First-principles data

GFN1-xTB (tight binding) gives rock-salt AgCl (Fm-3m) (+0.75% uniaxial strain along [110]) an energy relative to the unstrained cell of 0.033 meV/atom and a uniaxial stress, positive in tension of 0.074 GPa.

DFT-PBE predicts that MgCd5S3Se3 (No. 156) has a lattice constant a of 4.269 Å, a lattice constant c of 20.86 Å, a density of 4.638 g/cm³ and a mean distance to the nearest neighbour of 2.583 Å.

DFT-PBE predicts that Na3H6TaO7 (No. 146) (+0.8% biaxial strain in the (0001) plane) has a mean electron effective mass of 0.55 m_e.

DFT-PBEsol gives InAlO3 (R32) a lattice constant a of 5.192 Å, a lattice constant c of 13.61 Å, a density of 5.952 g/cm³, a mean distance to the nearest neighbour of 1.973 Å, a shortest distance from O to its first shell of neighbours of 1.925 Å and a longest distance from O to its first shell of neighbours of 2.078 Å.

DFT-PBE predicts that RuFe2Pt (No. 123) (remark: not the ground state) has a net magnetic moment of 1.83 μB/atom.

Measurements on unstrained Co2MnGa (L21 full Heusler (Cu2MnAl type), Fm-3m) find a saturation moment per atom of 1.012 μB (magnetometry). DFT-PBE gives Heusler Co2MnGa (-1.5% uniaxial strain along [110]) a net magnetic moment of 1.03 μB/atom.

Measurements on WO3 (P21/c) find a smallest direct gap of 3.5 eV (direct optical gap, photoelectrochemical). DFT-r2SCAN gives hexagonal WO3 (No. 191) a computed smallest direct gap of 1.730 eV.

MACE-MPA-0 (machine-learned potential) predicts that Li2TaNbO6 (No. 38) has a volume of 14.7 Å³/atom.

Experiment gives LaO (Fm-3m) a = 5.144 Å (rock salt, phase prepared at high pressure). DFT-PBE gives NaCl-type LaO a density of 7.492 g/cm³, a mean distance to the nearest neighbour of 2.580 Å, a lattice constant a of 5.159 Å and a mean distance from the La site to its 6 nearest neighbours of 2.580 Å.

PET-OMat-S (machine-learned potential) gives RuPbGeTaO6 (No. 216) a volume of 12.7 Å³/atom.

DFT (LDA) predicts that SrCaRu2O6 (No. 121) (at 12 GPa) has a net magnetic moment of 0.16 μB/atom.

DFT-PBEsol predicts that SrTiNi2Bi2 (R3m) (+0.8% biaxial strain in the (0001) plane) has an energy relative to the unstrained cell of 1.009 meV/atom and a mean in-plane stress, positive in tension of 1.115 GPa.